LDA gives Si (space group Ia-3) (-1% biaxial strain in the (001) plane) a min. optical phonon freq. at Γ (imag. as negative) of 140.1 cm⁻¹.

PBE gives Ta3NbC2N2 (space group P3m1) (+2% uniaxial strain along [0001], other dimensions held) a density of states within about 0.2 eV of the Fermi energy of 0.600 states/eV per atom, an elastic strain energy of 6.638 meV/atom and an axial stress under uniaxial loading (tensile positive) of 7.797 GPa.

LDA predicts that In2AlP2As (space group P3m1) (+1.5% biaxial strain parallel to (0001)) has a hole effective mass mh* harmonically averaged over directions of 0.125 m0.

PBE gives ZnGa2Se4 (zinc gallium selenide) (space group I-4) (constrained to the ZnIn2Se4 lattice) a bulk modulus K of 21 GPa. Experiment gives ZnGa2Se4 (defect stannite, I-42m) a bulk modulus of 47 GPa (powder, 300 K, high-pressure X-ray diffraction).

PET-OMAD-S (machine-learned potential) gives Ca2YCP (space group P4/mmm) a bulk modulus K of 62 GPa.

WC gives HfSi (space group Cmmm) a min. optical phonon freq. at Γ (imag. as negative) of 82.38 cm⁻¹.

PBEsol predicts that LiTl (space group Fd-3m) (constrained to the LiCd lattice) has an average nearest-neighbour interatomic distance of 2.857 angstrom and an average distance from the Tl site to its 8 nearest neighbors of 2.857 angstrom.

PBE gives YAgOS (space group R3m) a hole effective mass mh* harmonically averaged over directions of 0.532 m0.

PBEsol predicts that CuAu-ordered AgInSe2 (space group P-4m2) has a volume of 27 Å³/atom. When AgInSe2 (I-42d) is measured, the volume is 27.00 Å³/atom (diffraction).

SCAN predicts that FePd3 (space group Pmmm) (on the lattice of FeCo3) has a density of states within about 0.2 eV of the Fermi energy of 0.517 states/eV per atom, an avg. Fermi velocity vF of 5.318 10⁵ m/s, a spin polarization P close to the Fermi level of -33.74 % and a highest spin moment of any atom of 2.980 μ_B. As measured, FePd3 (Pm-3m) has an ordered moment of 3 μB (for Fe, a preliminary value, reduced to 0 K, by neutron diffraction, on an ordered as-cast sample).

LDA predicts that MgZnO2 (space group P4/mmm) (-0.75% biaxial strain in the (001) plane) has a volume of 9 Å³/atom.

PBE predicts that ScIn2GaO6 (space group R3) (remark: doubtful: it includes the strain energy of another functional's geometry) has a ΔEf of -2.1 eV atom⁻¹.

PBEsol predicts that MgSn2Cd2S5 (space group Imm2) (+1.6% biaxial strain parallel to (010)) has a calculated band gap of 0.0 eV.

PBEsol gives WMoO4 (space group P-6m2) (-1% biaxial strain in the (0001) plane) a hole effective mass mh* harmonically averaged over directions of 0.495 m0.

PBEsol predicts that HfWSe5 (space group I4mm) (at 2 GPa) has a calculated band gap of 0.0 eV.

MACE-MPA-0 (machine-learned potential) predicts that Ga2ScAlO6 (space group R-3) has a volume of 11 Å³/atom.

PBEsol gives TiTaNbRu3 (space group Amm2) a volume of 15 Å³/atom.

revPBE gives RuCu (space group P4/mmm) a density of states within about 0.2 eV of the Fermi energy of 1.461 states/eV per atom and an avg. Fermi velocity vF of 3.545 10⁵ m/s.

PBEsol gives W4Se7S (space group Cm) a calculated smallest direct gap of 1.155 eV.

PBE gives Hf3Zr2B4N (space group R3m) (remark: doubtful: it includes the strain energy of another functional's geometry) a ΔEf of -0.7 eV atom⁻¹.

LDA gives Cs2AgBiCl6 double perovskite (space group Fm-3m) (-3.6% biaxial strain in the (111) plane) a hole effective mass mh* harmonically averaged over directions of 0.323 m0, an elastic strain energy of 10.21 meV/atom and an average of the two in-plane principal stresses (tension taken as positive) of -1.599 GPa.

PBEsol predicts that SrHfCo2Ga10 (space group Pmmm) has a calculated band gap of 0.0 eV.

LDA gives Na2Sb2O3S3 (space group R3) (remark: doubtful: it includes the strain energy of another functional's geometry) a ΔEf of -1.0 eV atom⁻¹.

r2SCAN predicts that Ba2YInSe5 (space group Cmc2_1) (+1% biaxial strain parallel to (001)) has an electron effective mass m* of 0.25 m0.